Simulation summary

Within DFT-PBEsol, the (11-20) surface of theta-TaN [P-6m2] (13.2 Å film) is found to have a workfunction of 4.51 eV. Measurements on TaN (phase not stated) find a work function of 4.3 eV (film, approximate, gate metal).
a C1 N1 Ti2(010) slab [No. 12] (7.5 Å thick) was studied in DFT-PBEsol, where its workfunction equals 3.65 eV.
The (110) surface plane of austenite (Fe) (4.9 Å thick) was studied in DFT-PBE, where its workfunction equals 4.00 eV. In the lab, Fe (γ, Fm-3m) shows a work function of 4.68 eV (photoelectric).
Within DFT-PBE, a FeB-type TiSi(001) slab [No. 62] (10.0 Å thick) is found to have a workfunction of 4.08 eV.
Within DFT (LDA), an Ag1 Au3 Pd2(100) slab [No. 12] (6.9 Å thick) is found to have a workfunction of 5.71 eV.
The (110) surface of NbAs2 [I4/mmm] (4.8 Å film) was studied in DFT-r2SCAN, where its workfunction equals 4.58 eV.
an orthorhombic IrSi(100) slab (8.4 Å thick) was studied in DFT-PBE, where its workfunction equals 4.99 eV. Experiment gives IrSi (Pnma) a work function of 5.08 eV (photoemission in UHV).
an Al1 Ni1 Ru1 Ti1(110) slab [No. 99] (8.7 Å thick) was studied in DFT-PBE, where its workfunction equals 4.50 eV.